Simulation summary

crystal & symmetry & case & functional & result & experimental value \\
\hline
TiZr$_{2}$Pb$_{3}$O$_{9}$ & Amm2, orthorhombic & -4.5% biaxial strain in the (100) plane & DFT-r2SCAN & unit cell dimension a 4.208 Å; lattice constant b 16.64 Å; lattice parameter c 5.655 Å; density 8.354 g cm⁻³; mean nearest-neighbour distance 2.053 Å; minimum first-shell distance around Pb 2.395 Å & - \\
SnCuAg$_{2}$ & Pm, monoclinic & +2.4% uniaxial strain along [010] & DFT-PBE & unit cell dimension a 5.119 Å; lattice constant b 4.782 Å; lattice parameter c 5.884 Å; density 9.177 g cm⁻³; mean nearest-neighbour distance 2.844 Å; minimum first-shell distance around Ag 2.812 Å & - \\
Eu2SmCo3In & Cmcm & - & PBE+U & unit cell dimension a 4.304 Å; lattice constant b 11.08 Å; lattice parameter c 13.44 Å & - \\
wurtzite ZnSe & - & +2% biaxial strain in the (0001) plane & DFT-PBEsol & unit cell dimension a 4.059 Å; lattice parameter c 6.461 Å; density 5.199 g cm⁻³; mean nearest-neighbour distance 2.452 Å; minimum first-shell distance around Zn 2.452 Å; longest Zn bond length in the first coordination shell 2.470 Å & unstrained ZnSe (P63mc): a = 4.003, c = 6.54 Å (single crystal); unstrained ZnSe (wurtzite, P63mc): density = 5.26 g/cm³ (300 K) \\
TbCoGa2Al2 & #63 & - & DFT-PBE & unit cell dimension a 4.115 Å; lattice constant b 15.55 Å; lattice parameter c 6.438 Å & - \\
LiGaSSe & P3m1 & -2% biaxial strain in the (0001) plane & PBE+D3(BJ) & unit cell dimension a 3.785 Å; lattice parameter c 13.06 Å; density 3.849 g cm⁻³; mean nearest-neighbour distance 2.397 Å; minimum first-shell distance around Ga 2.422 Å; longest Ga bond length in the first coordination shell 2.482 Å & - \\
Pb2RuNbO6 & P4/mmm & - & DFT-PBE & unit cell dimension a 4.053 Å; lattice parameter c 8.020 Å; density 8.879 g cm⁻³; mean nearest-neighbour distance 2.146 Å & - \\
MoW$_{3}$Ta$_{2}$N$_{6}$ & Amm2, orthorhombic & +1.5% uniaxial strain along [010] & DFT-PBE & unit cell dimension a 5.756 Å; lattice constant b 2.944 Å; lattice parameter c 15.04 Å; density 14.24 g cm⁻³; mean nearest-neighbour distance 2.200 Å; minimum first-shell distance around N 2.178 Å & - \\
TiCoAl2 & Fm-3m & at 4.5 GPa & DFT-PBEsol & unit cell dimension a 5.946 Å; density 5.080 g cm⁻³; mean nearest-neighbour distance 2.575 Å; mean distance d$_{avg}$ of the 8 nearest atoms from the Co site 2.575 Å & - \\
ZrCuLiS$_{3}$ & Cmcm, orthorhombic & +0.75% biaxial strain in the (001) plane & DFT-PBE & unit cell dimension a 3.682 Å; lattice constant b 12.44 Å; lattice parameter c 9.755 Å; density 3.833 g cm⁻³; mean nearest-neighbour distance 2.418 Å; minimum first-shell distance around S 2.275 Å & - \\
Y2CuGa8 & P4/mmm & - & DFT-r2SCAN & unit cell dimension a 4.301 Å; lattice parameter c 10.90 Å; density 6.581 g cm⁻³; mean nearest-neighbour distance 2.756 Å; minimum first-shell distance around Cu 2.522 Å; longest Cu bond length in the first coordination shell 2.522 Å & - \\
NiFeB & Fmmm, orthorhombic & -3% biaxial strain in the (010) plane & DFT-PBE & unit cell dimension a 4.086 Å; lattice constant b 7.227 Å; lattice parameter c 7.017 Å; density 8.036 g cm⁻³; mean nearest-neighbour distance 2.107 Å; minimum first-shell distance around Ni 2.155 Å & - \\
Nb$_{3}$ZrC$_{4}$ & R$\bar{3}$m, rhombohedral & - & DFT-PBE & unit cell dimension a 3.206 Å; lattice parameter c 31.44 Å; density 7.439 g cm⁻³; mean nearest-neighbour distance 2.259 Å; minimum first-shell distance around Nb 2.249 Å; longest Nb bond length in the first coordination shell 2.252 Å & - \\
Ti4MoC5 & R-3m & - & DFT-PBE & unit cell dimension a 3.060 Å; lattice parameter c 37.74 Å; density 5.655 g cm⁻³; mean nearest-neighbour distance 2.164 Å; minimum first-shell distance around Mo 2.175 Å; longest Mo bond length in the first coordination shell 2.175 Å & - \\
rock-salt ZnO & Fm-3m & - & DFT-PBEsol & unit cell dimension a 4.266 Å & a = 4.275 Å (rocksalt, high-pressure phase, zero-pressure cell, X-ray diffraction) \\
Zn$_{2}$CaSb$_{2}$ & I4/mmm, tetragonal & at 4 GPa & DFT-PBEsol & unit cell dimension a 4.003 Å; lattice parameter c 13.95 Å; density 6.156 g cm⁻³; mean nearest-neighbour distance 2.819 Å; mean distance d$_{avg}$ of the 8 nearest atoms from the Zn site 2.766 Å & - \\
Hg$_{2}$BaSi$_{2}$Se$_{7}$ & Pc, monoclinic & +1% biaxial strain in the (001) plane & DFT-PBEsol & unit cell dimension a 7.177 Å; lattice constant b 7.639 Å; lattice parameter c 14.37 Å; density 5.457 g cm⁻³; mean nearest-neighbour distance 2.423 Å; minimum first-shell distance around Hg 2.509 Å & - \\
GaIn$_{3}$P$_{2}$As$_{2}$ & Amm2, orthorhombic & at 0.5 GPa & DFT-PBEsol & unit cell dimension a 4.150 Å; lattice constant b 8.274 Å; lattice parameter c 11.73 Å; density 5.161 g cm⁻³; mean nearest-neighbour distance 2.489 Å; minimum first-shell distance around P 2.398 Å & - \\
arsenopyrite FeAsS & - & -1.5% biaxial strain in the (001) plane & DFT-PBEsol & unit cell dimension a 5.570 Å; lattice constant b 5.503 Å; lattice parameter c 5.692 Å; density 6.669 g cm⁻³; mean nearest-neighbour distance 2.197 Å; minimum first-shell distance around As 2.312 Å & FeAsS (P21/c): a = 5.761, b = 5.684, c = 5.767 Å (single crystal, 298 K, single-crystal X-ray diffraction, on the paper's own axes); unstrained FeAsS (arsenopyrite, P21/c): density = 6.05 g/cm³ (natural mineral, given as specific gravity) \\
Sn$_{2}$HfSTe$_{4}$Se & - & 2D sheet & DFT-PBEsol & unit cell dimension a 3.783 Å; lattice constant b 20.92 Å; mean nearest-neighbour distance 2.730 Å; thickness between the outermost atoms 3.984 Å & - \\
Ge$_{3}$Si$_{3}$N$_{8}$ & Pm, monoclinic & +0.5% uniaxial strain along [001] & DFT-PBEsol & unit cell dimension a 7.851 Å; lattice constant b 3.005 Å; lattice parameter c 7.897 Å; density 4.253 g cm⁻³; mean nearest-neighbour distance 1.770 Å; minimum first-shell distance around Ge 1.820 Å & - \\
Ga$_{2}$AsCl & Pmn2$_{1}$, orthorhombic & - & DFT-PBEsol & unit cell dimension a 3.964 Å; lattice constant b 8.435 Å; lattice parameter c 5.019 Å; density 4.943 g cm⁻³; mean nearest-neighbour distance 2.421 Å; minimum first-shell distance around Ga 2.378 Å & - \\
WNbS$_{2}$Se$_{2}$ & P$\bar{6}$m2, hexagonal & -1.5% uniaxial strain along [0001] & PBE+D3(BJ) & unit cell dimension a 3.277 Å; lattice parameter c 12.22 Å; density 7.289 g cm⁻³; mean nearest-neighbour distance 2.499 Å; minimum first-shell distance around Nb 2.566 Å; longest Nb bond length in the first coordination shell 2.566 Å & - \\
B$_{2}$NP & R3m, rhombohedral & -1.6% biaxial strain in the (0001) plane & DFT (LDA) & unit cell dimension a 2.830 Å; lattice parameter c 14.40 Å; density 3.322 g cm⁻³; mean nearest-neighbour distance 1.662 Å; minimum first-shell distance around B 1.562 Å; longest B bond length in the first coordination shell 1.956 Å & - \\